Computed values

[r2SCAN+D3(BJ)] β-InSe (space group P63/mmc), +1% uniaxial strain along [11-20], other dimensions held (remark: without LO-TO splitting): highest phonon wavenumber at q = 0 (without LO–TO splitting) = 226 cm^-1; vs experiment: unstrained InSe (P63/mmc): highest zone-centre phonon = 226.7 cm⁻¹ (single crystal, Raman)
[optB88-vdW] BrI₂La (space group No. 63) (remark: without LO-TO splitting): highest phonon wavenumber at q = 0 (without LO–TO splitting) = 162 cm^-1
[PET-MAD-S 1.6 (machine-learned potential)] Hg6SSeTe4 (space group P3m1) (remark: without LO-TO splitting): highest phonon wavenumber at q = 0 (without LO–TO splitting) = 239 cm^-1
[r²SCAN] Ag₂Br₆Ru (space group No. 225), on the lattice of K2RuBr6 (remark: doubtful: the run may have ended in a false, metastable or unconverged electronic or spin state; without LO-TO splitting): highest phonon wavenumber at q = 0 (without LO–TO splitting) = 233 cm^-1